Calculated properties

Compound, Space group, Case, Theory, Remark, Result, expt.
HfZrO4, P21, -, DFT-PBEsol, -, volume 11 Å³ per atom, -
Ge2Si, P3m1, "In substituting for Ge (site 6 of 8), 12.5% In", DFT-HSE06, -, calculated gap between filled and empty levels 0.000 eV, -
Ga2PAs, P3m1, "neutral As vacancy, 36-atom cell", DFT-PBEsol, doubtful, net spin moment of the cell 0.240 μB; largest spin moment on one atom 0.020 μB, -
indium, I4/mmm, -, PET-OMAD-S (machine-learned potential), doubtful: it relaxed to a cell whose proportions differ from the given one's by over 8%, volume 26 Å³ per atom, volume = 26.14 Å³/atom (diffraction)
NbW2MoSe8, P-6m2, "neutral Se-on-W antisite, 36-atom cell, from the pure elements", r2SCAN+D3(BJ), -, defect formation energy 4.6 eV, -
Mg1 Sb2 Sn1, R3m, -, DFT-PBEsol, -, density of states within about 0.2 eV of the Fermi level 0.170 states/eV per atom; mean Fermi velocity 3.660 10⁵ m/s, -
YNbO4, P2/c, -, DFT-PBE, -, mean distance from Nb to its 4 nearest neighbours 1.922 Å, -
α-lithium metaborate, -, "neutral vacant O site (4-fold site), periodic cell with 32 atoms", HSE06@PBE, -, calculated widest gap near the Fermi level 4.282 eV; calculated gap between filled and empty levels 4.282 eV, undoped LiBO2 (P21/c): optical gap = 7.56 eV (vacuum-UV transmission cutoff)
Mo1 Re1 S2 Se2, Cm, "atomically thin sheet, 1L", PBE+D3(BJ), doubtful, work function 4.1 eV, -
orthorhombic copper germanium selenide, -, -, MACE-MPA-0 (machine-learned potential), -, energy of formation -0.3 eV per atom, "formation enthalpy = -173.9 kJ/mol, or -0.3004 eV/atom (298 K, EMF)"
ordered In₀.₂₅Ga₀.₇₅Se₀.₇₅S₀.₂₅, P3m1, "substitutional Cd impurity at the In site, +2% biaxial strain in the (0001) plane (indexed on the ordered cell), 1 in 4", PBE+D3(BJ), -, substitution energy 0.9 eV, -
Ba4HfZrSi4O16, P4, -, DFT (LDA), -, density 5.184 g/cm³; mean distance to the nearest neighbour 1.818 Å; lattice constant a 8.697 Å; lattice constant c 5.028 Å; mean distance from Hf to its 5 nearest neighbours 2.006 Å; mean distance from Zr to its 5 nearest neighbours 2.012 Å, -
ordered V₆Cd₀.₅Hg₀.₅Ge, Fm3̄, -, PET-OMAD-S (machine-learned potential), -, bulk modulus 169 GPa, -
Fe6 Ir1 Ni3 Ru2, Cmmm, -, DFT-r2SCAN, doubtful: it includes the strain energy of another functional's geometry, energy of formation 0.1 eV per atom, -
Ca1 La3 Sn2, P3̄m1, -, DFT-PBEsol, -, density of states within about 0.4 eV of the Fermi level 1.082 states/eV per atom, -
Cd1 Li1 O2, R3̄m, "(112̄0) face, 4.8 Å thick layer", DFT-PBEsol, -, mean distance to the nearest neighbour 2.043 Å; distance between the film's outermost nuclei 3.179 Å; shortest distance between two atoms 1.894 Å, -
B1 La1 N1 Ni1, P4/nmm, -, DFT (LDA), -, density of states within about 0.4 eV of the Fermi level 0.378 states/eV per atom, -
cubic boron phosphide, -, -, DFT-PBE, -, volume 12 Å³ per atom, volume = 11.68 Å³/atom (diffraction)
S4 Se2 W3, Cm, -, PBE+D3(BJ), -, energy of formation -0.8 eV per atom, -
TiW4, C2/m, -, DFT-PBEsol, -, shortest distance between two atoms 2.702 Å, -
germanium, -, -, DFT-HSE06, doubtful: the result may owe much to the strain of another method's geometry, calculated band gap 0.3 eV, -
Bi1 S3 Sb1, P2₁/m, "atomically thin sheet, 2-layer", PBE+D3(BJ), -, calculated band gap 0.7 eV, -
S1 Sb2 Se1 Te1, R3m, "atomically thin sheet, 2-layer", PBE+D3(BJ), -, cleavage energy 0.4 J/m², -
Sc3AlN4, R-3m, "(11-20) surface, 6.3 Å film", SCAN, -, electron affinity 2.3 eV, -
B2 LuAu, Pm-3m, -, DFT-r2SCAN, -, lattice constant a 3.508 Å; density 14.30 g/cm³; mean distance to the nearest neighbour 3.038 Å; shortest distance between two atoms 3.038 Å, a = 3.495 Å (diffraction)
SrZrO3, Pnma, "(001) surface, 11.5 Å film", DFT-PBEsol, -, electron affinity 2.0 eV, -
ordered Ge₀.₃₇₅Si₀.₆₂₅, P1, "substitutional P impurity at the Si site (site 5 of 5), substituted fraction x = 1/20", optB86b-vdW, doubtful: it includes the strain energy of another functional's geometry, substitution energy 0.3 eV, -
Bi1 Sb1 Se3, R3m, "atomically thin sheet, 2-layer", rev-vdW-DF2, doubtful, electron affinity 5.2 eV, -
Ag1 As1 Ba1, P6₃/mmc, -, DFT-HSE06, -, calculated smallest direct gap 0.647 eV, -
silver, R3̄m, "(112̄0) face, 5.7 Å thick layer", DFT (LDA), -, density of states within about 0.2 eV of the Fermi level 0.355 states/eV per atom, -
indium vanadate-III, -, -, revPBE, -, energy of formation -2.1 eV per atom, -
Sr3Sc2Cu2O5S2, I4/mmm, "Se substituting for S, 1 in 4", DFT-PBE, -, calculated widest gap near the Fermi level 1.889 eV; calculated gap between filled and empty levels 1.889 eV, Sr3Sc2Cu2O5S2 (I4/mmm): band gap = 3.14 eV (undoped)